| crystal | space group | case | functional | remark | result | measured |
|---|---|---|---|---|---|---|
| ordered InP0.5Sb0.5 | #115 | - | PET-OMAD-S (machine-learned potential) | - | enthalpy of formation 0.11 eV atom⁻¹ | - |
| ordered CdS0.5Se0.5 | #160 | +3% biaxial strain in the (0001) plane | PBE+D3(BJ) | - | average volume per atom 27.8 A^3/atom | - |
| GeSi2C3 | #186 | - | PET-OMat-S (machine-learned potential) | - | VRH shear modulus G 166.4 GPa; E_VRH 388.5 GPa; elastic stiffness c11 435.1 GPa; elastic stiffness c12 98.26 GPa; elastic stiffness c13 49.11 GPa; elastic stiffness c33 487.6 GPa | - |
| palladium | - | - | PET-OMAD-S (machine-learned potential) | - | VRH shear modulus G 32.33 GPa; E_VRH 92.18 GPa; elastic stiffness c11 219.8 GPa; elastic stiffness c12 198.9 GPa; elastic stiffness c44 65.59 GPa; Voigt-Reuss-Hill Poisson ratio ν_VRH 0.425 | shear modulus = 44.1 GPa (polycrystal, 293 K), Young's modulus = 112 GPa (fcc, 298 K), C11 = 227 GPa (cubic, single crystal, 298 K, adiabatic), C12 = 176 GPa (single crystal, 300 K), C44 = 71.2 GPa (0 K, low-temperature limit), Poisson's ratio = 0.39 (polycrystal, 295 K) |
| LiMoP2O8 | P21/c | -4.5% uniaxial strain along [100] | CHGNet 0.3.0 (machine-learned potential) | - | E_strain 4.414 meV per atom; uniaxial stress (tension positive) -2.066 GPa | - |
| Hf3S4Se2 | #164 | P-3m1 order with 17% unlike pairs | HSE06@PBE | - | calculated bandgap 0.88 eV | - |
| zircon-type calcium chromate(VI) | - | - | DFT (PBE) | - | static εr 9.0 | - |
| Ga3B2P3Sb2 | #160 | at 8 GPa | DFT (PBE) | - | calculated bandgap 0.00 eV | - |
| Fe3GaC | #221 | spins ferromagnetic | rSCAN | - | density of states within about 0.4 eV of the Fermi energy 0.778 states/eV per atom; spin polarization around the Fermi energy -27.83 %; largest on-site spin moment 1.929 μ_B | - |
| Cd5SeTe4 | R3m | -0.8% biaxial strain in the (0001) plane | MACE-MPA-0 (machine-learned potential) | - | E_strain 0.918 meV per atom; mean in-plane stress σ∥ (positive = tensile) -0.524 GPa | - |
| ordered Sn0.25Si0.25Ge0.5 | #115 | - | r2SCAN meta-GGA | - | cell parameter a 4.108 angstrom; lattice parameter c 5.862 angstrom; ρ 4.901 g/cm^3; mean nearest-neighbour (NN) spacing 2.485 angstrom | - |
| Mg3SeTe2 | #119 | - | DFT (PBEsol) | - | me* 0.19 m0 | - |
| ordered ZnS0.5Se0.5 | #115 | - | DFT (PBE) | - | lowest optical-branch frequency at the BZ center (negative for an imaginary mode) 79.25 cm-1; ε∞ (isotropic average) 6.612; static refractive index n(0) averaged over directions 2.571 | - |
| ordered In0.5Al1.5O3 | #8 | - | DFT (PBE) | - | direction-averaged hole mass mh (harmonic mean) 2.857 m0 | - |
| cadmium(II) telluride | - | -1.5% uniaxial strain along [111] | DFT (PBE) | - | E_strain 1.215 meV per atom; uniaxial stress (tension positive) -0.706 GPa | - |
| Mn2RuCoGe2 | #187 | - | DFT (PBEsol) | - | net magnetic moment μ 0.93 μB/atom | - |
| InAlPSb | Pmm2 | - | PET-OMat-S (machine-learned potential) | - | lowest optical-branch frequency at the BZ center (negative for an imaginary mode) 65.17 cm-1 | - |
| Ru5Rh | C2/m | +2.4% biaxial strain in the (001) plane | r²SCAN+rVV10 | - | density of states within about 0.2 eV of the Fermi energy 1.081 states/eV per atom | - |
| SrAgSeH | P4/nmm | - | HSE06@PBE | - | calculated bandgap 2.09 eV | - |
| ordered CdS0.5Se0.25Te0.25 | #8 | -3% biaxial strain in the (001) plane | HSE06@PBE | - | calculated bandgap 1.05 eV | - |
| ordered Ge0.25Si0.75O2 | #71 | +1.5% biaxial strain in the (001) plane | DFT (PBEsol) | - | E_strain 8.415 meV per atom; mean in-plane stress σ∥ (positive = tensile) 11.12 GPa | - |
| KLaSn2O6 | #121 | -1.5% biaxial strain in the (001) plane | PBEsol+D3 | - | direction-averaged hole mass mh (harmonic mean) 1.306 m0; E_strain 5.078 meV per atom; mean in-plane stress σ∥ (positive = tensile) -4.162 GPa | - |
| ordered MgSe0.25Te0.75 | #156 | -1% biaxial strain in the (0001) plane | SevenNet-l3i5 (machine-learned potential) | - | E_strain 1.314 meV per atom; mean in-plane stress σ∥ (positive = tensile) -0.659 GPa | - |
| ordered Hf0.75Zr0.25SSe | #156 | +0.8% biaxial strain in the (0001) plane | DFT-LDA | - | calculated bandgap 0.51 eV | - |
| Ni | Fd-3m | - | DFT-LDA | doubtful | net magnetic moment μ 0.32 μB/atom | Ni (fcc, Fm-3m): saturation moment per atom = 0.616 μB (ground state, T = 0) |
| RuCo2NiSi8 | P4/mmm | - | DFT (PBE) | doubtful: it includes the strain energy of another functional's geometry | enthalpy of formation -0.34 eV atom⁻¹ | - |
| MgHgZnS3 | P3m1 | -2.4% biaxial strain in the (0001) plane | DFT (PBEsol) | doubtful | static εr 11.3 | - |
| IrNiSi2 | #99 | - | r2SCAN meta-GGA | - | calculated bandgap 0.00 eV | - |
| ordered InSe0.5S0.5 | - | isolated sheet | AM05 | doubtful | CBM depth below vacuum 4.22 eV | - |
| ordered Cs0.2K0.8 | #12 | - | r2SCAN meta-GGA | without LO-TO splitting | highest optical phonon frequency at Γ 70 cm-1 | - |
| fluorite titanium(IV) oxide | - | - | DFT-LDA | - | enthalpy of formation -3.18 eV atom⁻¹ | TiO2 (phase not stated): formation enthalpy = -944.1 kJ/mol, or -3.262 eV/atom (298 K) |
| GeSi5N8 | Pm | +2.25% shear strain between [001] and [010] | DFT (PBE) | - | direction-averaged hole mass mh (harmonic mean) 1.103 m0; E_strain 1.597 meV per atom; σ_shear 2.061 GPa | - |